Calculated properties

[r2SCAN] AlSe2Y3, (001) slab, about 13 Å thick (on the ordered crystal's own axes), with Lu for the outermost Y: density of states within about 0.2 eV of the Fermi level = 0.188 states/eV per atom
[EV93] Ca3MnNiO6 (R-3c) (remark: not the ground state): largest spin moment on one atom = 2.693 μB [measured: ordered moment 2.2 μB (for Mn, neutron powder diffraction)]
[HSE06] trigonal Co9Ta2W (P-3m1), (0001)-oriented surface, 12.4 Å film: work function = 5.06 eV
[PBEsol] tetragonal BaBiLi (P4/nmm): formation energy = -0.88 eV per atom
[SCAN+rVV10] Ba2CaO6Te, (110) slab, about 12 Å thick, with Se for the outermost O: ionization potential = 4.96 eV
[PET-OMAD-S (machine-learned potential)] orthorhombic VGe2 (vanadium digermanide) (Fmmm): volume = 14.3 Å³ per atom
[r2SCAN] tetragonal Ge3Ni2Zr (I4/mmm), (101)-oriented surface, 7.7 Å film: work function = 4.83 eV
[PET-OMat-S (machine-learned potential)] cubic NiPdSnTi (F-43m), (110)-oriented surface, 4.4 Å film: surface energy = 1.14 J/m²
[SevenNet-0 (machine-learned potential)] orthorhombic Mn2O8WZr (Cmmm), (010)-oriented surface, 10.5 Å film (remark: not the ground state): surface energy = 0.27 J/m²
[r2SCAN] Pt5Sc2Zn, (100) slab, about 8 Å thick (on the ordered crystal's own axes), with Rh for the outermost Pt: work function = 3.95 eV
[r2SCAN] tetragonal Ir2PdSi2 (P4/mbm), (100)-oriented surface, 7.0 Å film: mean distance to the nearest neighbour = 2.383 Å, distance between the film's outermost nuclei = 5.578 Å, shortest distance between two atoms = 2.353 Å
[r2SCAN] monoclinic Cu7GaPt8 (C2/m), middle pair: density of states within about 0.4 eV of the Fermi level = 0.445 states/eV per atom
[PBEsol] tetragonal C2HfN3Ti4 (I4mm) (remark: without LO-TO splitting): highest zone-center phonon frequency = 652 cm⁻¹
[HSE06] monoclinic CoIn2Te4 (C2): largest spin moment on one atom = 2.386 μB
[PBEsol] orthorhombic Au3Ba2Cu (Fmmm), H_i⁰, 36-atom cell, from the pure elements: formation energy = -0.11 eV
[HSE12s] tetragonal Au3BiMg2 (P4/mmm), (110)-oriented surface, 7.1 Å film (remark: doubtful): density of states within about 0.2 eV of the Fermi level = 0.328 states/eV per atom
[PBEsol] Cr4AuGaC2 (P-6m2), (11-20) surface, 5.7 Å film: work function = 4.41 eV
[LDA] hexagonal MgO2Zn (P63mc), Vac_Mg⁰, 32-atom cell, from the pure elements (remark: doubtful: it includes the strain energy of another functional's geometry): formation energy = 8.81 eV
[MACE-MPA-0 (machine-learned potential)] MnFe2CoNi2 (P4/mmm): shear modulus (Hill average) = 52.22 GPa, Young's modulus (Hill average) = 136.3 GPa, elastic constant C11 = 209.0 GPa, elastic constant C12 = 18.60 GPa, elastic constant C13 = 133.6 GPa, elastic constant C33 = 187.8 GPa
[r2SCAN+D3(BJ)] monoclinic SrWO4 (strontium tungstate) (C2/c), Ti_W, 1 in 4 (remark: doubtful: it includes the strain energy of another functional's geometry): substitution energy = 3.07 eV
[PBEsol] AsLa5P4, (001) slab, about 11 Å thick ({110} on the underlying cubic axes), with Ce for the outermost La: net magnetic moment = 0.15 μB per atom
[r2SCAN] cubic H6LiNa2Rh (Fm-3m), (110)-oriented surface, 7.6 Å film: ionization potential = 5.68 eV
[HSE06] α-PbO2-type stannic oxide, (110)-oriented surface, 3.7 Å film: calculated band gap = 3.55 eV [measured: SnO2 (Pbcn): band gap 3.74 eV (film, optical transmission)]
[BEEF-vdW] orthorhombic AgAuLa3 (Cmcm): density of states within about 0.4 eV of the Fermi level = 1.284 states/eV per atom, energy of mixing from La3Au2 and La3Ag2 in the I4/mmm structure = 0.272 meV/atom